Computed values

compound; space group; system; method; computed VBM–CBM gap [eV]; measured
CoRuCu10; Pm, monoclinic; -; HSEsol; 0.00; -
NbMn2Te6; C2/m, monoclinic; (010) biaxial strain, ε = +1.6%; HSEsol; 0.00; -
CdCu2I4; I-42m, tetragonal; -; HSE06 hybrid DFT; 2.66; -
Nb2MoSiGe5; C2, monoclinic; -; HSE06 hybrid DFT; 0.00; -
Ag3PS4; I-42m, tetragonal; (001) biaxial strain, ε = -2%; GW (G₀W₀@HSE06); 2.42; unstrained Ag3PS4 (Pmn21): band gap = 2.43 eV (powder, diffuse reflectance)
CF5NS2; P-1; -1% biaxial strain in the (100) plane; rev-vdW-DF2; 2.70; -
Nb6CuAsP; P-6, hexagonal; -; r2SCAN meta-GGA; 0.00; -
ScPd2Cd; Fm-3m, cubic; -; r²SCAN+SOC; 0.00; -
BaCuSO; Pmmm; +0.75% uniaxial strain along [001]; HSE03+SOC; 0.00; -
InN; P63/mmc, hexagonal; -; HSE06 hybrid DFT; 0.33; InN (phase not stated): band gap = 0.7 eV (298 K, low doping, approximate)
AuZn5; Cmmm, orthorhombic; -; DFT-LDA; 0.00; -
In6AlAsP2Sb4; Cm, monoclinic; -; HSE06 hybrid DFT; 0.49; -
AlB2-type NbB2; -; (10-10) biaxial strain, ε = +2.4%; r2SCAN meta-GGA; 0.00; unstrained NbB2 (AlB2 type, P6/mmm): band gap = 0 eV (a metal, no gap)
CrIr3; Pm-3m; +1.5% uniaxial strain along [111], other dimensions held; GGA-PBEsol; 0.00; -
Ta3As2; P4/m, tetragonal; in the V3As2 lattice; rSCAN; 0.00; -
TiSn3O8; Immm, orthorhombic; +2% (001) biaxial strain, out-of-plane dimension fixed; HSE06 hybrid DFT; 3.40; -